DFT results

- CGe₂Si₇ (R3m, rhombohedral): HSEsol volume 18 Å³ per atom
- B₄TiV (P6/mmm, hexagonal), (1+1) SL: PET-OMAD-S (machine-learned potential) volume 8 Å³ per atom
- Na2AlGaS4 (I-4): DFT-PBEsol volume 22 Å³ per atom
- rock-salt NaBr (Fm-3m): TM volume 25 Å³ per atom [experiment: volume = 26.65 Å³/atom (305 K, diffraction)]
- As₂Mo (C2/m, monoclinic), +1.5% [001] uniaxial strain: DFT-PBEsol volume 17 Å³ per atom [experiment: unstrained As2Mo (C2): volume = 16.77 Å³/atom (diffraction)]
- SSe₅SnTi₂ (P3m1, trigonal): DFT (LDA) volume 22 Å³ per atom
- Mg2SbN (R-3m): hybrid DFT (HSE06) volume 17 Å³ per atom
- Ca₃O₆W (C2/m, monoclinic), +1.5% [100] uniaxial strain: DFT-PBEsol volume 13 Å³ per atom [experiment: unstrained Ca3O6W (P21/c): volume = 12.91 Å³/atom (diffraction)]
- AuPSr (P6̄m2, hexagonal): DFT-PBEsol volume 23 Å³ per atom
- GaSi₃Y₄ (Cm, monoclinic): MACE-MPA-0 (machine-learned potential) volume 22 Å³ per atom
- Mo₃S₂SeTe₃ (Cm, monoclinic): rVV10 volume 23 Å³ per atom
- GaHfRhRu (F4̄3m, cubic), (001) plane strained biaxially by +4.5%: PET-OMat-S (machine-learned potential) volume 16 Å³ per atom
- BLaN₂ (R3̄m, rhombohedral), (101̄0) plane strained biaxially by -2.25%: vdW-DF-C09 volume 16 Å³ per atom [experiment: unstrained BLaN2 (P-1): volume = 12.64 Å³/atom (diffraction)]
- delafossite PdCoO2 (R-3m), +0.8% biaxial strain in the (10-10) plane: DFT (r2SCAN) volume 10 Å³ per atom
- Sc2CoAg (P4/mmm), at 1.5 GPa: MACE-MPA-0 (machine-learned potential) volume 17 Å³ per atom
- W2MoSiC4 (P3m1): AM05 volume 12 Å³ per atom